Calculated properties

When yttrium orthoniobate (YNbO4) [No. 115] is calculated with DFT (PBEsol), the volume is 11 Å³/atom. Experiment gives YNbO4 (C2/c) a volume of 12.36 Å³/atom (diffraction).

When LaAuAl3 [No. 107] (at a pressure of 1.5 GPa) is calculated with DFT (PBEsol), the volume is 20 Å³/atom.

When BaSrHfZrO6 [No. 216] is calculated with DFT (PBEsol), the volume is 14 Å³/atom.

When Ag2In2SeS3 [No. 5] is calculated with r2SCAN meta-GGA, the volume is 25 Å³/atom.

We ran DFT (PBEsol) on Hf3Zr2N5 [No. 166] and found that its volume is 12 Å³/atom.

When Na2AuP [No. 63] (+1% uniaxial strain parallel to [001]) is calculated with PET-MAD-S 1.6 (machine-learned potential), the volume is 22 Å³/atom.

We ran DFT (PBEsol) on In4Al4As3Sb5 [Pmm2] and found that its volume is 29 Å³/atom.

When SnWO5 [I4mm] is calculated with r2SCAN meta-GGA, the volume is 18 Å³/atom.

We ran MACE-MPA-0 (machine-learned potential) on Co2Ni5Al7 [No. 10] (-1.2% (010) biaxial strain) and found that its volume is 12 Å³/atom.

When HfMoS3Te [No. 156] is calculated with PBE+D3(BJ), the volume is 20 Å³/atom.

When BePr3PSe4 [No. 215] (at a pressure of 3 GPa) is calculated with DFT (PBEsol), the volume is 25 Å³/atom.

We ran DFT (PBEsol) on ZrSn3C4 [No. 215] (+1% uniaxial strain parallel to [001]) and found that its volume is 16 Å³/atom.

When GeSb2S4 [No. 119] is calculated with LAK, the volume is 24 Å³/atom.

When Cd4HgSe2Te3 [Imm2] (-0.5% biaxial strain in the (100) plane) is calculated with PET-OMat-S+D3(BJ) (machine-learned potential), the volume is 32 Å³/atom.

We ran rev-vdW-DF2 on SnMoTe4 [No. 10] and found that its volume is 29 Å³/atom.

We ran MACE-MPA-0 (machine-learned potential) on PbCdSSe [No. 160] (+2% uniaxial strain parallel to [0001]) and found that its volume is 25 Å³/atom.

We ran DFT (PBE) on Na2LiScF6 [No. 225] and found that its volume is 13 Å³/atom.

We ran DFT (PBE) on Zn2BiBr [No. 166] and found that its volume is 26 Å³/atom.

When HfTaCN [No. 160] is calculated with DFT-LDA, the volume is 11 Å³/atom.

When Ba2TiTaO6 [No. 123] (-2.25% (001) biaxial strain) is calculated with DFT (PBE), the volume is 13 Å³/atom.

We ran r2SCAN meta-GGA on InB4N5 [No. 160] and found that its volume is 8 Å³/atom.

We ran r2SCAN+D3(BJ) on Pt2SSe3 [P21/m] and found that its volume is 21 Å³/atom.

We ran r2SCAN meta-GGA on Sc3AlN4 [No. 47] (+0.75% (100) biaxial strain) and found that its volume is 11 Å³/atom.

When Heusler TiFe2Sn [Fm-3m] (-2.4% biaxial strain in the (001) plane) is calculated with DFT (PBEsol), the volume is 13 Å³/atom. When unstrained TiFe2Sn (Fm-3m) is measured, the volume is 14.01 Å³/atom (diffraction).